{"formula": "RhTaTi2", "sg": "No. 123", "xc": "r²SCAN", "unscreened Drude ħω_p [eV]": 4.69, "unscreened plasma energy (minimum over polarisation directions) [eV]": 2.94, "ħω of the lowest plasmon [eV]": 13.77, "LSPR quality factor −ε′/ε″ (λ = 633 nm)": 0.15, "solar absorptance αs (opaque) [%]": 38, "VLT (10 nm film) [%]": 24}
{"formula": "Mn5Co", "sg": "C2/m", "xc": "r²SCAN", "volume dependence of the magnetic moment, ∂ln m/∂ln V": 0.64, "bulk modulus [GPa]": 95.3}
{"formula": "C6H4N2O7U", "sg": "No. 19", "xc": "r2SCAN with spin–orbit coupling", "spin splitting of the valence band [meV]": 5, "valence-band spin-splitting constant [eV Å]": 0.10, "conduction band spin-splitting energy [meV]": 0.00}
{"formula": "NpYBa2O6", "sg": "No. 12", "xc": "r²SCAN", "energy above the hull (EAH) [meV per atom]": 0.0, "cohesion energy [eV atom⁻¹]": 6.42, "density [g/cc]": 7.07, "energy of formation including the spin-orbit interaction [eV atom⁻¹]": -3.480}
{"formula": "Co2BaP2", "sg": "No. 154", "xc": "r²SCAN", "hole effective mass mh* in the (001) plane [m0]": 1.8, "hole eff. mass (c direction) [m0]": 0.73}
{"formula": "TlCeC2O6", "sg": "No. 15", "xc": "r2SCAN+U", "formation enthalpy [eV atom⁻¹]": -2.16}
{"formula": "Be2Br3Cl", "sg": "No. 8", "xc": "r2SCAN+rVV10", "magnitude of e²qQ/h at the Cl site [MHz]": 20.5, "highest NQR transition frequency for Cl [MHz]": 10.3}
{"formula": "Ga3LaCa2", "sg": "No. 65", "xc": "r²SCAN", "formation enthalpy [eV atom⁻¹]": -0.53}
{"formula": "MoTiSb4", "sg": "No. 8", "xc": "r²SCAN", "bulk elastic modulus [GPa]": 96}
{"formula": "WCu3Te4", "sg": "No. 215", "xc": "r2SCAN+rVV10", "unscreened Drude ħω_p [eV]": 1.77, "ħω of the lowest plasmon [eV]": 16.35, "solar absorptance αs (opaque) [%]": 64, "VLT (10 nm film) [%]": 28, "avg. Im ε_inter for λ from 800 to 2500 nm": 3.3}
{"formula": "Pt4Sr2P3", "sg": "No. 119", "xc": "r²SCAN", "ρλ along the worst axis [×10⁻¹⁶ Ω m²]": 66.2}
{"formula": "Pu3NiTl2O12", "sg": "No. 12", "xc": "r²SCAN", "valence-band effective DOS at room temperature [per cm³]": 1.1e+20, "valence-band separation Ev1 − Ev2 within the VBM spin channel [eV]": 0.43, "energy spacing ΔE between the α- and β-spin valence-band tops [eV]": 0.35}
{"formula": "Ni9Ca5P7", "sg": "No. 174", "xc": "r²SCAN", "DOS at EF [per eV per atom]": 0.60}
{"formula": "Ag2ZnNiF6", "sg": "P-1", "xc": "r2SCAN+U", "energy above the hull (EAH) [meV per atom]": 1, "density [g/cc]": 6.14}
{"formula": "AuEuGe", "sg": "No. 44", "xc": "r²SCAN", "ε1 at 633 nm": 9.5, "absorptive part ε2 of the complex permittivity for 633 nm light": 16}
{"formula": "Ir4RhNb5", "sg": "No. 123", "xc": "r²SCAN", "ρλ along the worst axis [×10⁻¹⁶ Ω m²]": 8.60}
{"formula": "BiRb3Cl6", "sg": "No. 14", "xc": "r2SCAN+rVV10", "effective mass of electrons [m0]": 2.40}
{"formula": "PdSeBr2", "sg": "P-1", "xc": "r2SCAN with spin–orbit coupling", "spin splitting of the valence band [meV]": 0.00, "valence-band spin-splitting constant [eV Å]": 0.00, "conduction band spin-splitting energy [meV]": 0.00, "conduction-band spin-splitting coefficient α [eV Å]": 0.00}
{"formula": "In2AuBa2", "sg": "No. 38", "xc": "r²SCAN", "density of states at the Fermi level with spin-orbit coupling [per eV per atom]": 0.58}
{"formula": "kasolite (PbUSiO6·H2O)", "xc": "r²SCAN", "bulk elastic modulus [GPa]": 69}
{"formula": "RhSrSbO6", "sg": "No. 149", "xc": "r²SCAN", "Vzz at the Sr nucleus [×10²¹ V/m²]": -3.67, "EFG asymmetry parameter η at the Sr site": 0.00, "magnitude of e²qQ/h at the Sr site [MHz]": 27.1, "highest NQR transition frequency for Sr [MHz]": 4.51, "Vzz at the Rh nucleus [×10²¹ V/m²]": -15.9, "EFG asymmetry parameter η at the Rh site": 0.00}
{"formula": "BiTlCs2O4", "sg": "No. 82", "xc": "r²SCAN", "shortest Tl–O bond length [Å]": 2.17, "shortest Bi–O bond length [Å]": 2.20, "shortest Cs–O bond length [Å]": 3.07}
{"formula": "Au3Zr3Mg2", "sg": "No. 193", "xc": "r²SCAN", "formation enthalpy [eV atom⁻¹]": -0.53}
{"formula": "VRb2CsCl6", "sg": "No. 11", "xc": "r2SCAN+U+rVV10", "average Bader volume of Cs [Å³]": 37.3, "average Bader volume of Rb [Å³]": 27.9, "average Bader volume of V [Å³]": 9.3, "average Bader volume of Cl [Å³]": 32.0}
{"formula": "neptunium(V) oxide (Np2O5)", "sg": "No. 15", "experimental value": "formation enthalpy = -2163 kJ/mol (at 298 K)", "xc": "r²SCAN", "formation enthalpy [eV atom⁻¹]": -3.32}
{"formula": "VGaO3", "sg": "No. 62", "xc": "r2SCAN+U", "shortest Ga–O bond length [Å]": 1.87, "shortest V–O bond length [Å]": 1.94}
{"formula": "Zr2As2TeSe", "sg": "No. 44", "xc": "r²SCAN", "reflectance (λ = 450 nm) [%]": 40, "reflectance (λ = 550 nm) [%]": 43, "reflectance (λ = 633 nm) [%]": 44, "reflectance (λ = 650 nm) [%]": 44}
{"formula": "Sc6Fe2Pt", "sg": "Immm", "xc": "r²SCAN", "magnitude of the Fe spin magnetic moment with spin-orbit coupling [μB]": 2.04}
{"formula": "PdCo2Hf3", "sg": "No. 123", "xc": "r²SCAN", "DOS at EF [per eV per atom]": 0.61}
{"formula": "PdCrO4", "sg": "Cmmm", "xc": "r²SCAN", "shear modulus of elasticity [GPa]": 97.9, "E [GPa]": 260, "Poisson's ratio σ": 0.33, "density [g/cc]": 6.18, "bulk modulus [GPa]": 247, "universal anisotropy index (5G_V/GR + KV/KR − 6)": 3.8}
{"formula": "Zn2NiIrO6", "sg": "P21/c", "xc": "r2SCAN+U", "average Bader volume of Zn [Å³]": 9.0, "average Bader volume of Ni [Å³]": 8.6, "average Bader volume of Ir [Å³]": 10.5, "average Bader volume of O [Å³]": 10.6}
{"formula": "Be2SrBaCl8", "sg": "No. 148", "xc": "r2SCAN+rVV10", "electron DOS mass mde [m0]": 2.2, "effective density of states in the conduction band at room temperature [per cm³]": 8e+19, "energy difference between the first and second conduction bands [eV]": 0.23, "valence-band hole effective mass [m0]": 5.7, "hole DOS effective mass [m0]": 7.4, "valence-band effective DOS at room temperature [per cm³]": 5e+20}